Calculated properties

rock-salt CaTe (space group Fm-3m), +2% uniaxial strain along [001]
functional: DFT (PBEsol)
ρ: 4.389 g cm⁻³
avg. NN distance r<sub>NN</sub>: 3.142 Å
min. Ca–1NN distance: 3.142 Å
longest Ca–X distance (X = first-shell neighbor): 3.213 Å
avg. transverse strain ε<sub>T</sub>: -0.251 %
observed: unstrained CaTe (B1, Fm-3m): density 4.33 g/cm³

Co2NBr (space group P3m1)
functional: DFT (r2SCAN)
net magnetization: 1.00 Bohr magnetons per atom

manganese telluride (MnTe) (space group #194), (0001) plane strained biaxially by +3.6%, remaining dimensions unchanged
functional: DFT (PBEsol)
mean Fermi velocity ⟨v<sub>F</sub>⟩: 3.049 10⁵ m/s
maximum spin magnetic moment on a single atom: 3.778 μB
energy relative to the unstrained structure: 13.30 meV/atom
average in-plane normal stress (+ tensile, − compressive): 3.214 GPa
observed: MnTe (P63/mmc): ordered moment 4.62 μB (for Mn, at 2 K, by neutron diffraction, on a single crystal)

Mg<sub>2</sub>CdZn<sub>5</sub>O<sub>8</sub> (space group #8), (001) in-plane biaxial strain of -1%
functional: DFT (r2SCAN)
average electron effective mass: 0.24 m_e

Co2ZrSi2 (space group I4/mmm), -3% biaxial strain in the (001) plane
functional: DFT (PBEsol)
DOS at the Fermi level: 0.440 states/eV per atom
energy relative to the unstrained structure: 29.61 meV/atom
average in-plane normal stress (+ tensile, − compressive): -12.67 GPa

NiAs-type titanium monosulfide
functional: DFT (PBE)
average DOS within approximately ±0.2 eV of the Fermi level: 0.562 states/eV per atom

Mg<sub>3</sub>CdO<sub>4</sub> (space group #221), (110) in-plane biaxial strain of -1%
functional: WC
calculated minimum vertical band gap: 2.930 eV

Lu<sub>6</sub>ZnGeC<sub>2</sub> (space group #123)
functional: PET-MAD-S 1.6 (machine-learned potential)
bulk modulus B<sub>0</sub>: 104 GPa

AgRu3 (space group Pm-3m), on the lattice of Ru3Rh
functional: PBE+D3(BJ)
net magnetization: 0.38 Bohr magnetons per atom

Zr3Ag3Cd2 (space group Pmm2)
functional: DFT (PBEsol)
average volume per atom: 19.5 Å^3/atom

MgCd3Te4 (space group P3m1), +1% uniaxial strain along [11-20]
functional: HSE06@PBE
calculated band gap: 1.59 eV

Bi3SbSe6 (space group R3m)
functional: PET-MAD-S 1.6+D3(BJ) (machine-learned potential)
lowest optical-branch frequency at the BZ center (negative for an imaginary mode): 18.49 cm^-1

Ca3SiS (space group P3m1)
functional: HSE06+D3(BJ)-ATM
calculated minimum vertical band gap: 1.446 eV

anatase titanium dioxide, (110) in-plane biaxial strain of -1%
functional: GFN1-xTB (tight binding)
lowest optical-branch frequency at the BZ center (negative for an imaginary mode): -64.47 cm^-1

Sn<sub>2</sub>GeSiO<sub>8</sub> (space group #82), (100) in-plane biaxial strain of +0.75%
functional: rigid-ion Morse (force field)
average volume per atom: 10.6 Å^3/atom

MoCo<sub>2</sub> (space group #227), in the TiCo<sub>2</sub> lattice
functional: DFT (PBEsol)
net magnetization: 0.42 Bohr magnetons per atom